{"formula": "NbZr3Ti2N6", "sg": "P-3m1", "xc": "PET-OMat-S (machine-learned potential)", "lowest optical phonon at the zone centre (negative if imaginary) [cm⁻¹]": 90.84}
{"formula": "Pd3AgCu2", "sg": "P4/mmm", "xc": "DFT-r2SCAN", "remark": "doubtful", "Drude plasma energy (along c) [eV]": 4.757}
{"formula": "Co4Zn", "sg": "I4/m", "case": "at 8 GPa", "xc": "LDA (VWN)", "density of states within about 0.2 eV of the Fermi level [states/eV per atom]": 1.235, "spin polarisation near the Fermi level [%]": -65.68, "largest spin moment on one atom [μB]": 1.467}
{"formula": "ordered Ga0.2Al0.8P", "sg": "I-4m2", "xc": "DFT-PBEsol", "volume [Å³/atom]": 20.4}
{"formula": "VWRhPt", "sg": "Pmmm", "case": "+4.5% shear strain between [100] and [001]", "xc": "DFT-HSE06", "remark": "without LO-TO splitting", "highest zone-center phonon frequency [cm-1]": 260}
{"formula": "FrBrCl", "sg": "C2/m", "case": "at 4 GPa", "xc": "DFT-r2SCAN", "longest distance from Cl to its first shell of neighbours [Å]": 2.759, "change in volume [%]": -20.22}
{"formula": "KNO3", "sg": "Pmmn", "xc": "MACE-MPA-0 (machine-learned potential)", "volume [Å³/atom]": 15.8, "observed": "KNO3 (R3m): volume 15.04 Å³/atom (123 K, diffraction)"}
{"formula": "ordered Sn0.25Si0.75", "sg": "P3m1", "case": "-3% uniaxial strain along [0001]", "xc": "MS2", "energy relative to the unstrained cell [meV/atom]": 12.16, "uniaxial stress, positive in tension [GPa]": -5.578}
{"formula": "ordered Ga2.5Al0.5N2As", "sg": "P3m1", "xc": "MACE-MPA-0 (machine-learned potential)", "volume [Å³/atom]": 15.2}
{"formula": "ordered MgSiP0.5Sb0.5As", "sg": "C2", "case": "+3% biaxial strain in the (001) plane", "xc": "DFT-PBEsol", "remark": "without LO-TO splitting", "highest zone-center phonon frequency [cm-1]": 423}
{"formula": "TaNi2", "sg": "Cmmm", "case": "on the lattice of TaRh2", "xc": "DFT-PBEsol", "calculated band gap [eV]": 0.00}
{"formula": "KSrP", "sg": "F-43m", "xc": "DFT (LDA)", "mean electron effective mass [m_e]": 0.23}
{"formula": "In4AuSb5", "sg": "R3m", "xc": "HISS", "density of states within about 0.2 eV of the Fermi level [states/eV per atom]": 0.312}
{"formula": "LiCo2Si", "sg": "Fm-3m", "xc": "MS1", "volume [Å³/atom]": 9.8}
{"formula": "Hf2CdC", "sg": "R-3m", "xc": "DFT-PBEsol", "bulk modulus [GPa]": 128}
{"formula": "hcp Ir", "sg": "P63/mmc", "case": "+3.6% biaxial strain in the (11-20) plane", "xc": "OFR2", "volume [Å³/atom]": 14.9, "observed": "unstrained Ir (Fm-3m): volume 14.15 Å³/atom (diffraction)"}
{"formula": "Ru2CuNi", "sg": "Pmm2", "xc": "DFT-r2SCAN", "formation energy [eV/atom]": 0.15}
{"formula": "ordered Si0.5Sn0.25Ge0.25", "sg": "Cc", "case": "+1% uniaxial strain along [001]", "xc": "GFN1-xTB (tight binding)", "energy relative to the unstrained cell [meV/atom]": 0.725, "uniaxial stress, positive in tension [GPa]": 0.940}
{"formula": "CrB-type YGe", "sg": "Cmcm", "case": "+1.6% biaxial strain in the (001) plane", "xc": "DFT-PBEsol", "lowest optical phonon at the zone centre (negative if imaginary) [cm⁻¹]": 102.9}
{"formula": "NaCuHgSnSe4", "sg": "I-4", "case": "-1.2% biaxial strain in the (110) plane", "xc": "r2SCAN+rVV10", "volume [Å³/atom]": 26.6}
{"formula": "ordered In0.25Ga0.75Te0.75Se0.25", "sg": "P3m1", "case": "+1.5% biaxial strain in the (0001) plane, other dimensions held", "xc": "PET-OMat-S+D3(BJ) (machine-learned potential)", "energy relative to the unstrained cell [meV/atom]": 3.632, "mean in-plane stress, positive in tension [GPa]": 1.263}
{"formula": "CaSO4", "sg": "Cmcm", "xc": "DFT (LDA)", "volume [Å³/atom]": 13.0, "observed": "volume 12.76 Å³/atom (diffraction)"}
{"formula": "TaNbSi3C5", "sg": "P3m1", "case": "at 4.5 GPa", "xc": "DFT-HSE06", "volume [Å³/atom]": 11.6}
{"formula": "Rh5Ni", "sg": "P4/mmm", "xc": "DFT-r2SCAN", "remark": "without LO-TO splitting", "highest zone-center phonon frequency [cm-1]": 256}
{"formula": "ScAgS2", "sg": "P3m1", "xc": "SOGGA", "calculated smallest direct gap [eV]": 1.780}
{"formula": "Nb2MnRu", "sg": "Fm-3m", "xc": "DFT-HSE06", "mean Fermi velocity [10⁵ m/s]": 4.995, "shear modulus (Hill average) [GPa]": 106.8, "Young's modulus (Hill average) [GPa]": 280.2, "elastic constant C11 [GPa]": 415.4, "elastic constant C12 [GPa]": 164.3, "elastic constant C44 [GPa]": 95.85}
{"formula": "HfBi2", "sg": "P4/nmm", "xc": "DFT-HSE06", "remark": "without LO-TO splitting", "highest zone-center phonon frequency [cm-1]": 152}
{"formula": "NaSrAlH6", "sg": "F-43m", "xc": "DFT-HSE06", "remark": "without LO-TO splitting", "highest zone-center phonon frequency [cm-1]": 1575}
{"formula": "CsVSe2", "sg": "C2/c", "xc": "PET-OMat-S (machine-learned potential)", "volume [Å³/atom]": 35.1}
{"formula": "MgAuZn2", "sg": "P4/mmm", "xc": "DFT-r2SCAN", "resistivity times mean free path, ρλ (in the basal plane) [10⁻¹⁶ Ω m²]": 8.004, "resistivity times mean free path, ρλ (along c) [10⁻¹⁶ Ω m²]": 8.545}
{"formula": "KTlS2", "sg": "P-6m2", "xc": "DFT-r2SCAN", "hole mass (harmonic mean over directions) [m_e]": 1.349}
{"formula": "VPd2", "sg": "Cmcm", "xc": "BLYP", "density of states within about 0.2 eV of the Fermi level [states/eV per atom]": 0.743, "spin polarisation near the Fermi level [%]": -2.97, "largest spin moment on one atom [μB]": 0.640}